Formula; Symmetry; Case; Theory; Volume [Å³ per atom]; experiment
NiS; Fm-3m; -1% biaxial strain in the (001) plane; BLYP; 14.1; unstrained NiS (R3m): volume 13.96 Å³/atom (diffraction)
Pd2Si; P6_3/mmc; -; GGA-PBEsol; 13.9; Pd2Si (P-62m): volume 13.94 Å³/atom (diffraction)
TaNbO5; Pm; -; PET-OMAD-S (machine-learned potential); 13.8; -
TaNb2WC4; Pmm2; -; GGA-PBEsol; 11.0; -
Rb2Bi3; Fmmm; -; PET-OMat-S (machine-learned potential); 43.8; -
BaAg2ZrTe4; Cmm2; at 4 GPa; GGA-PBE; 30.8; -
InGaS3; C2/m; -; GGA-PBEsol; 21.0; -
In4CN3; Pm-3m; -; PET-OMat-S (machine-learned potential); 13.3; -
ordered Hf0.75Zr0.25N; R-3m; +2% biaxial strain in the (10-10) plane; GGA-PBE; 12.1; -
Ba2SnNbO6; P4/mmm; -; GGA-PBE; 15.5; -
ordered ZnSe0.8Te0.2; Imm2; -; optB88-vdW; 25.0; -
Cu2Ag5In3; Pm; at 6 GPa; r²SCAN; 17.3; -